Formula, Space group, Case, experiment, Theory, Remark, Result
tetragonal CsAuCl3 perovskite, I4/mmm, "gap: own, wavelength: 589, thickness: 30", -, "r2SCAN with independent particles and r2SCAN's gap, where absorption reaches 1 per μm", "by direct transitions alone, 0.03 eV above the indirect gap", threshold energy hν for an absorption coefficient of 1 per micron 0.82 eV
Tl3Sr, Pm-3m, -, -, r2SCAN, -, density 9.63 g cm⁻³; energy above the convex hull of competing phases 27 meV per atom; atomisation energy per atom 2.31 eV per atom; N(E_F) 0.57 per eV per atom
In10Rb3, I4/mmm, -, -, r2SCAN+rVV10, -, V/N 33.0 A^3/atom
CuThSi, P6_3/mmc, -, -, PBE, -, magnetic moment per atom 0.00 μB per atom
W3LiO9, P-3m1, -, -, r2SCAN, -, square root of the Fermi-surface average of v_F² 7.99 10⁵ m/s
LaZnSi, P-6m2, -, -, r2SCAN, -, magnetic moment per atom 0.00 μB per atom
NaGaO2 (sodium metagallate), R-3m, -, -, r2SCAN, -, static dielectric constant 10.3
In6HoNa, Fm-3m, -, -, r2SCAN, -, formation enthalpy -0.34 eV per atom
BeSc2BS, P-6m2, -, -, r2SCAN, -, formation enthalpy -1.13 eV per atom
AgNO3·H2O, C2, -, -, r2SCAN+D4, or more, heaviest principal electron mass 50 mₑ; effective hole mass m_h* along the direction of largest mass 50 mₑ
NiZrSiH, P3m1, -, -, PBEsol, -, line resistivity at 8 nm linewidth and 300 K (square cross-section) 35.4 uOhm cm
tetradymite (Bi2Te2S), R-3m, -, "band gap 0.22 eV (polycrystal, from the Seebeck coefficient against temperature)", HSE06, -, calculated bandgap 0.84 eV
SrAc2Te3, Immm, -, -, r2SCAN+rVV10, -, "optical transmission window width above the lowest-energy plasmon 0.69 eV; photon-energy span of the hyperbolic band 0.00 eV; chroma C* 18; CIE 1976 lightness (L*) 33; a* (redness/greenness) 4; b* color value (+ yellow, − blue) -17"
Ca2LiIO6, R-3, -, -, HSE06, -, "calculated smallest direct band-gap energy E_g,dir 5.21 eV"
AuScSi, P6_3mc, -, -, r2SCAN, -, density 8.41 g cm⁻³; energy above the convex hull of competing phases -54 meV per atom; atomisation energy per atom 4.82 eV per atom; N(E_F) 0.15 per eV per atom
FeScSb, F-43m, -, -, "r2SCAN, from the Fermi surface", -, directionally averaged Drude plasma energy 2.15 eV